HgSn3Se7 in R-3 was studied in r2SCAN+rVV10, where its computed energy gap equals 0.9 eV.
tetragonal TiMgTeO₆ in P4₂nm, no. 102 was studied in PBE0, where its computed energy gap equals 4.5 eV.
AuTi2Ta(PO4)6 in R3 was studied in r2SCANh, where its computed energy gap equals 2.6 eV.
triclinic TiCa₄N₄ in P1̄, no. 2 was studied in HSE06, where its computed energy gap equals 2.5 eV.
Within r2SCAN+rVV10, monoclinic Cs₂S₄O₁₃ in C2/c, no. 15 is found to have a computed energy gap of 5.6 eV.
Within HSE06, NdAlO3 in Imma (remark: 4f levels left out) is found to have a computed energy gap of 5.2 eV.
orthorhombic InCaB₃O₇ in Cmme, no. 67 was studied in HSE06, where its computed energy gap equals 6.0 eV.
orthorhombic Nb₂SrSe₄ in Cmm2, no. 35 was studied in HSE06, where its computed energy gap equals 1.1 eV.
cubic NbAg₃S₄ in P4̄3n, no. 218 was studied in HSE06, where its computed energy gap equals 1.1 eV.
Within r²SCAN, hexagonal Pt₄K in P6₃/mmc, no. 194 is found to have a computed energy gap of 0.0 eV.
Within HSE06, rhombohedral Sc₂Ba₃O₆ in R3̄c, no. 167 is found to have a computed energy gap of 4.8 eV.
orthorhombic Ti₂LaNaO₆ in Pmn2₁, no. 31 was studied in DD-RSH-CAM with spin-orbit coupling, where its computed energy gap equals 4.6 eV.
pyrochlore V₂Er₂O₇ was studied in HSE06 (remark: 4f levels left out), where its computed energy gap equals 2.0 eV.
Within HSE06, YBiSc2(BO3)4 in R-3 is found to have a computed energy gap of 5.5 eV.
Within HSE06, trigonal Y₂Ca₆O₉ in P3̄m1, no. 164 is found to have a computed energy gap of 5.2 eV.
Within HSE06, triclinic W₂CdCa₁₁O₁₂F₁₂ in P1, no. 1 is found to have a computed energy gap of 4.9 eV.
tetragonal AlCuI₄ in I4̄, no. 82 was studied in HSE06, where its computed energy gap equals 3.8 eV.
Within DD-r2SCANH with spin-orbit coupling, hexagonal RuMg₃I₈ in P6₃mc, no. 186 is found to have a computed energy gap of 3.5 eV.
rhombohedral MgB₁₆N₁₆ in R3m, no. 160 was studied in r²SCAN, where its computed energy gap equals 1.9 eV.
hexagonal Zr₃SiB₄ in P6̄m2, no. 187 was studied in r²SCAN, where its computed energy gap equals 0.0 eV.
Within HSE06, La2Mn2O3Se2 in I4/mmm is found to have a computed energy gap of 2.6 eV. In the lab, La2Mn2O3Se2 (I4/mmm) shows an optical gap of 1.38 eV (powder, absorption onset).
Within HSE06, monoclinic Ce₄La₂O₁₁ in P2₁/c, no. 14 is found to have a computed energy gap of 3.7 eV.
Within DD-r2SCANH with spin-orbit coupling, monoclinic CdCaP₂S₆ in C2, no. 5 is found to have a computed energy gap of 4.3 eV.
monoclinic NaAs in P2₁/c, no. 14 was studied in r2SCAN+rVV10, where its computed energy gap equals 0.9 eV.
La3Nb4C7 in Immm (no spin) was studied in r²SCAN, where its computed energy gap equals 0.0 eV.
Within HSE06, monoclinic MnZn₂CaN₁₆H₃₂Cl₈ in P2/m, no. 10 is found to have a computed energy gap of 5.0 eV.
full-Heusler GaTaFe₂ was studied in r2SCAN+rVV10, where its computed energy gap equals 0.4 eV.
Within DD-RSH-CAM with spin-orbit coupling, AgAlSiTe4 in I-4 is found to have a computed energy gap of 2.0 eV.
Within r²SCAN, rhombohedral Hf₃Sc₂Li₂N₆ in R3̄m, no. 166 is found to have a computed energy gap of 0.0 eV.
Within an optimally tuned hybrid with spin-orbit coupling, orthorhombic TiTl₂O₃ in Pnma, no. 62 is found to have a computed energy gap of 3.1 eV.
tetragonal CaNa₂Br₄ in I4/mmm, no. 139 was studied in r2SCAN+rVV10, where its computed energy gap equals 4.9 eV.
Within r²SCAN, hexagonal Ge₂NbN₄ in P6₃/mmc, no. 194 is found to have a computed energy gap of 0.0 eV.